First-principles data

We ran r2SCANh on As3 Cl2 Cs1 O4 (space group P1, No. 1) and found that its calculated band gap is 4.67 eV. We ran r2SCAN+rVV10 on Cd1 Mg1 Se2 (space group R3m, No. 160) and found that its volume per atom is 27.2 A^3/atom. We ran HSE06 on InGaCm$_{2}$O$_{6}$ (space group P2$_{1}$/c, No. 14) and found that its calculated band gap is 4.29 eV. When La1 Pd1 Si1 (space group P6$_{3}$/mmc, No. 194) is calculated with PBE, the volume per atom is 22.6 A^3/atom. We ran r2SCAN on LiCoO2 (space group C2/m) and found that its volume per atom is 8.0 A^3/atom. When LiCoO2 (R-3m) is measured, the volume is 8.06 Å³/atom (diffraction). When Cu1 Ge1 Sc1 (space group P$\bar{6}$m2, No. 187) is calculated with r2SCAN, the incompressibility is 109 GPa. When rock-salt EuS is calculated with r2SCAN+rVV10, the magnetization M is 3.50 Bohr magnetons per atom. When it is measured, the saturation moment per atom is 3.42 μB. We ran r2SCAN+rVV10 on MgBeH3F7 (space group P3) and found that its crystal density is 2.32 g cm⁻³, its decomposition energy (negative if stable) is 49 meV/atom and its crystal binding energy relative to isolated atoms is 4.22 eV/atom. When Bi2 O5 Se1 (space group Cm, No. 8) is calculated with HSE06, the calculated band gap is 3.25 eV. We ran r2SCAN on Ti2VSi6 (space group Fddd) and found that its formation energy per atom is -0.50 eV/atom. We ran r2SCAN+U+rVV10 on Ag1 Cl3 Mn1 (space group Pm$\bar{3}$m, No. 221) and found that its magnetization M is 0.00 Bohr magnetons per atom. We ran HSEsol on B1 Cu1 S3 Zn1 (space group C222$_{1}$, No. 20) and found that its magnetization M is 0.00 Bohr magnetons per atom. We ran r2SCAN on Cl2 Cu5 Fe3 Se6 (space group I$\bar{4}$3m, No. 217) and found that its calculated minimum direct band gap is 0.52 eV. When MnTa2O6 (space group P42/mnm) is calculated with r2SCAN+U, the current spin polarization P (maximized over direction) is 0.0 %, the largest altermagnetic splitting between spin-up and spin-down bands is 0.00 eV, the average altermagnetic spin splitting is 0.000 eV and the energy by which the lowest altermagnetic ordering is favored over its best non-AM competitor is -4.5 meV per magnetic atom. When CuCr2S4 (space group Cm) is calculated with PBE, the calculated band gap is 0.00 eV. As measured, CuCr2S4 (spinel, Fd-3m) has a band gap of 0 eV (metallic, no gap). When Ba1 Cu1 Mn1 P2 (space group Cmme, No. 67) is calculated with r2SCAN, the crystal density is 5.28 g cm⁻³, the crystal binding energy relative to isolated atoms is 4.03 eV/atom and the DOS(E$_{F}$) is 0.477 per eV per atom. We ran PBE on As1 Mn2 V1 (space group Fm$\bar{3}$m, No. 225) and found that its formation energy per atom is -0.19 eV/atom. When F3 O5 P3 (space group Cm, No. 8) is calculated with r2SCAN+D4, the calculated minimum direct band gap is 6.03 eV. We ran r2SCAN on Mo1 Os1 Ta2 (space group Fm$\bar{3}$m, No. 225) and found that its magnetization M is 0.00 Bohr magnetons per atom. We ran r2SCAN on Cl1 Li2 Mn1 Se2 (space group P$\bar{3}$m1, No. 164) (remark: the magnetic order is undecided) and found that its magnetization M is 0.67 Bohr magnetons per atom. We ran r2SCAN+rVV10 on Be1 P2 Rb4 (space group R$\bar{3}$m, No. 166) and found that its magnetization M is 0.00 Bohr magnetons per atom. We ran r2SCAN on EuIr2Si2 (space group P4/nmm) and found that its incompressibility is 166 GPa. We ran HSEsol on cotunnite (PbCl2) (space group Pnma) and found that its magnetization M is 0.00 Bohr magnetons per atom. When Bi1 F7 Ga2 O1 (space group Imm2, No. 44) is calculated with HSE06, the calculated band gap is 5.99 eV. We ran r2SCAN on Cu1 La3 Sn3 Zn2 (space group P$\bar{6}$2m, No. 189) and found that its formation energy per atom is -0.70 eV/atom. We ran PBE on Cr1 F6 Ga1 (space group R$\bar{3}$, No. 148) and found that its volume per atom is 12.5 A^3/atom. When dittmarite-type KNiPO$_{4}$·H$_{2}$O is calculated with r2SCAN+U+rVV10, the formation energy per atom is -1.90 eV/atom. When Cl6 Cs1 Sb1 (space group R$\bar{3}$m, No. 166) is calculated with HSE06, the calculated minimum direct band gap is 2.66 eV. When Cr2 O6 W1 (space group P$\bar{3}$1c, No. 163) is calculated with PBE, the volume per atom is 10.3 A^3/atom. Measurements on Cr2 O6 W1 (P42/mnm) find a volume of 10.28 Å³/atom (diffraction). We ran r2SCAN on K2NaPuF8 (space group I4/mmm) and found that its calculated band gap is 1.62 eV. We ran PBE on Na2LiAlF6 (space group Fm-3m) and found that its crystal density is 2.88 g cm⁻³, its decomposition energy (negative if stable) is 37 meV/atom and its crystal binding energy relative to isolated atoms is 4.55 eV/atom. We ran PBE on RbPbLuF6 (space group Pc) and found that its magnetization M is 0.00 Bohr magnetons per atom.